Simulation summary

Task: estimate the HSE06 result for CaReF6 [R-3] (under biaxial strain of +1% in the (11-20) plane).
Answer: lowest Γ-point phonon frequency excluding acoustic modes (imaginary reported as negative) 19.21 cm-1

Q: What does HSE06 give for Ag2Zn2In2TeSe5 [P1]?
A: The calculated bandgap is 0.97 eV.

Q: What does r2SCAN give for Nb2HfC3 [Immm] (cell parameters taken from Nb2TiC3)?
A: The ρ(300 K) is 16.4 μΩ-cm.

Task: estimate the r2SCAN result for GeC [R-3m].
Answer: lattice parameter a 3.228 Å, unit-cell parameter c 16.40 Å, D_calc 5.698 g cm⁻³, nearest-neighbor distance averaged over all atoms 1.786 Å, smallest first-neighbour distance of germanium 1.997 Å and longest Ge–neighbour distance in the first coordination sphere 1.997 Å

Task: estimate the r2SCAN+D4 result for Ca3GaAsO3 [P63/mmc].
Answer: calculated direct band gap 1.256 eV

Q: What does PET-MAD-S 1.6+D3(BJ) (machine-learned potential) give for Hf4PtS6Se4 [P3m1]?
A: The ΔH_f is -1.51 eV per atom.

Q: What does PBEsol give for Zr2AlIn [I4/mmm]?
A: The density of states within about 0.2 eV of the Fermi energy is 0.697 states/eV per atom, the ⟨v_F⟩ is 4.303 10⁵ m/s, the VRH shear modulus G is 52.47 GPa, the VRH Young's modulus is 135.5 GPa, the C11 is 145.1 GPa and the C12 is 91.39 GPa.

Q: What does PET-MAD-S 1.6 (machine-learned potential) give for MgZn3STe3 [R3m]?
A: The ΔH_f is -0.78 eV per atom.

Q: What does r2SCAN give for Cd2MgS3 [P63mc]?
A: The D_calc is 3.901 g cm⁻³, the nearest-neighbor distance averaged over all atoms is 2.498 Å, the lattice parameter a is 4.117 Å, the unit-cell parameter c is 20.02 Å and the average distance from the Mg site to its 4 nearest neighbors is 2.474 Å.

Task: estimate the r2SCAN result for CdZnO2 [Pmn21].
Answer: calculated bandgap 0.53 eV

Task: estimate the HSE06+D3(BJ) result for RuOI2 [Immm].
Answer: calculated bandgap 0.00 eV

Q: What does LDA give for Ti2WAl [P4/mmm] (remark: without LO-TO splitting)?
A: The maximum zone-center phonon frequency (no LO-TO splitting) is 320 cm-1.

Task: estimate the r2SCAN+D3(BJ) result for Li4AgBr5 [R3m] (remark: doubtful: it includes the strain energy of another functional's geometry).
Answer: ΔH_f -1.60 eV per atom

Task: estimate the evGW0@PBEsol result for Au3NbSeTe3 [R3m].
Answer: calculated direct band gap 1.759 eV

Q: What does PBEsol give for MgMnGe [P4/nmm]?
A: The average volume per atom is 15.8 Å³ per atom.
Measurements on it find a volume of 17.21 Å³/atom (diffraction).

Task: estimate the HSE06 result for TiCoCuGa [F-43m] (at 4 GPa).
Answer: average volume per atom 12.4 Å³ per atom